Computed values

DFT (PBEsol) run on V₄MoW₃ (Fmmm) finished: longitudinal speed of sound in a polycrystal = 5.464 km/s, transverse speed of sound in a polycrystal = 2.639 km/s, elastic Debye temperature = 363.9 K
MACE-MPA-0 (machine-learned potential) run on Zn4SSe2Te (Pmm2) finished: lowest optical phonon at the zone centre (negative if imaginary) = 45.14 cm⁻¹
r²SCAN+D4 run on rhombohedral Bi (R3̄m), (112̄0)-plane biaxial strain: -1.6% finished: density of states within about 0.2 eV of the Fermi level = 0.077 states/eV per atom
DFT (PBEsol) run on BeZn₄S₄Te (R3m), under uniaxial strain of -2.4% in the [112̄0] direction finished: energy relative to the unstrained cell = 3.373 meV/atom, uniaxial stress, positive in tension = -2.283 GPa
r²SCAN+D4 run on Cd₆SeS₃Te₂ (C2) finished: volume = 28.6 Å³/atom
PBEsol+D3 run on Mg₂Cd₂HgTe₅ (Imm2), (100)-plane biaxial strain: -1.6% finished: calculated smallest direct gap = 0.901 eV
DFT (PBEsol) run on LiHfRhPb (F4̄3m) finished: calculated band gap = 1.28 eV
DFT (PBEsol) run on Sr₂RuAgN (P4/mmm) finished: lowest optical phonon at the zone centre (negative if imaginary) = 24.94 cm⁻¹, resistivity from phonons at 300 K (in the basal plane) = 38.27 μΩ cm, resistivity from phonons at 300 K (along c) = 4.293 μΩ cm, electron-phonon coupling constant λ = 0.186, electrons' mean free path at 300 K = 14.90 nm
HSE03 run on Hf₂PbGeO₈ (Cmm2), using the Hf₂SnGeO₈ cell parameters finished: calculated band gap = 3.04 eV
DFT (PBEsol) run on PbTiO₃ (P2₁/m) finished: lowest optical phonon at the zone centre (negative if imaginary) = 43.90 cm⁻¹
DFT (PBEsol) run on RbNa₂LaI₆ (R3) finished: energy of formation = -1.57 eV/atom
r2SCAN meta-GGA run on Ge₅Sn (P3̄m1) finished: volume = 24.8 Å³/atom
MACE-MPA-0 (machine-learned potential) run on BaInAlTe4 (P4/nbm) finished: elastic constant C44 = 12.88 GPa, Poisson's ratio (Hill average) = 0.230, longitudinal speed of sound in a polycrystal = 2.687 km/s, transverse speed of sound in a polycrystal = 1.591 km/s, elastic Debye temperature = 154.2 K
DFT (PBEsol) run on MgTaGe (P4/nmm) finished: energy of formation = -0.27 eV/atom
r²SCAN+SOC run on MgSc₂Au (Fm3̄m) finished: energy of formation = -0.48 eV/atom
PET-OMat-S (machine-learned potential) run on BeCd₄Se₃Te₂ (Imm2), P = 2 GPa finished: lowest optical phonon at the zone centre (negative if imaginary) = 25.01 cm⁻¹
DFT (PBEsol) run on Rh₅Co (P4/mmm), P = 6 GPa finished: volume = 12.8 Å³/atom
r2SCAN meta-GGA run on CdSc₂O₄ (Fd3̄m) finished: static permittivity = 15.3
SevenNet-0 (machine-learned potential) run on LiSrCuF₆ (P312) finished: lowest optical phonon at the zone centre (negative if imaginary) = 83.30 cm⁻¹
PET-MAD-S 1.6 (machine-learned potential) run on MgCd₄ZnTe₆ (P3m1) finished: shear modulus (Hill average) = 11.43 GPa, Young's modulus (Hill average) = 31.18 GPa, elastic constant C11 = 53.13 GPa, elastic constant C12 = 31.09 GPa, elastic constant C13 = 27.07 GPa, elastic constant C33 = 68.36 GPa
MACE-MPA-0 (machine-learned potential) run on Zr3Ti3Ge2Sb (P-62m) finished: bulk modulus = 138 GPa
DFT (PBEsol) run on Cs₂Sb₂SSe₃ (P1) finished: energy of formation = -0.70 eV/atom
MACE-MPA-0 (machine-learned potential) run on FeIr₃Al₂ (P3̄m1) finished: highest zone-centre vibration of the computed cell = 347.6 cm⁻¹
r2SCAN meta-GGA run on Zr₂PdNi₃In₂ (P4̄m2) finished: density = 8.982 g/cm³, mean distance to the nearest neighbour = 2.734 Å, lattice constant a = 4.488 Å, lattice constant c = 6.376 Å, mean distance from the Ni site to its 8 nearest neighbours = 2.743 Å
DFT (PBEsol) run on KMgZnBO₃Cl₂ (R3) finished: volume = 20.9 Å³/atom
DFT (PBEsol) run on Ca2SnO4 (Pbam), -1.5% biaxial strain in the (001) plane finished: energy relative to the unstrained cell = 4.717 meV/atom, mean in-plane stress, positive in tension = -3.953 GPa
vdW-DF3-opt2 run on PbO (P2₁3), using the SnO cell parameters finished: calculated smallest direct gap = 1.909 eV; vs expt.: unstrained PbO (P4/nmm): smallest direct gap 2.84 eV (300 K, optical absorption)
DD-r²SCANH run on Cs₂LiAuF₆ (I4/mmm), shear strain of +6.75% between the [110] and [001] directions finished: calculated smallest direct gap = 6.336 eV
r2SCAN meta-GGA run on BaLiSi (P6₃/mmc) finished: density = 3.278 g/cm³, mean distance to the nearest neighbour = 2.990 Å, lattice constant a = 4.696 Å, lattice constant c = 9.145 Å, mean distance from the Li site to its 3 nearest neighbours = 2.711 Å
DFT (PBEsol) run on NiGeO₃ (R3̄) (remark: without LO-TO splitting) finished: top optical phonon = 648 cm-1
r2SCAN meta-GGA run on ScLiGaAl (Pmmm) finished: density = 3.590 g/cm³, mean distance to the nearest neighbour = 2.877 Å, lattice constant a = 3.991 Å, lattice constant b = 4.145 Å, lattice constant c = 4.155 Å, mean distance from the Li site to its 12 nearest neighbours = 2.897 Å
MACE-MPA-0+D3(BJ) (machine-learned potential) run on AsSBr (P21/m) finished: shear modulus (Hill average) = 8.26 GPa, Young's modulus (Hill average) = 22.10 GPa, Poisson's ratio (Hill average) = 0.338